Simulation summary

When Ga$_2$AgLu$_3$ [P4/mmm] is calculated with HSE06 hybrid DFT, the V/N is 22 Å³/atom. We ran HSE06+D3 on Ca2AsPS6 [R3] (-0.5% biaxial strain in the (0001) plane) and found that its V/N is 25 Å³/atom. When Sn5Si3 [Amm2] is calculated with DFT (PBEsol), the V/N is 29 Å³/atom. We ran r²SCAN+rVV10 on vulcanite CuTe [Pmmn] (+4.5% biaxial strain in the (001) plane) and found that its V/N is 23 Å³/atom. In the lab, unstrained CuTe (Pmmn) shows a volume of 22.45 Å³/atom (diffraction). We ran DFT (PBEsol) on Zr6Ta3IrRh2 [Cmmm] and found that its V/N is 18 Å³/atom. When Ca2V2O7 [P-1] (+1.5% uniaxial strain along [010]) is calculated with PET-OMat-S (machine-learned potential), the V/N is 14 Å³/atom. We ran MACE-MPA-0 (machine-learned potential) on TiZrBa$_2$O$_6$ [Fm$\bar{3}$m] (-1.5% uniaxial strain along [111]) and found that its V/N is 14 Å³/atom. When chalcopyrite silver indium selenide [I$\bar{4}$2d] is calculated with HSE06 hybrid DFT, the V/N is 28 Å³/atom. As measured, it has a volume of 27.00 Å³/atom (diffraction). When HfTeH2 [Pmn21] is calculated with DFT (PBEsol), the V/N is 13 Å³/atom. We ran r2SCAN meta-GGA on OsNaCsO$_4$ [I$\bar{4}$] (-1% biaxial strain in the (100) plane) and found that its V/N is 23 Å³/atom. We ran DFT-LDA on Pt$_2$MnMg [Pmmm] (at 4.5 GPa) and found that its V/N is 14 Å³/atom. When Al$_3$NAs$_2$ [I$\bar{4}$m2] (+4.5% biaxial strain in the (001) plane) is calculated with DFT-LDA, the V/N is 18 Å³/atom.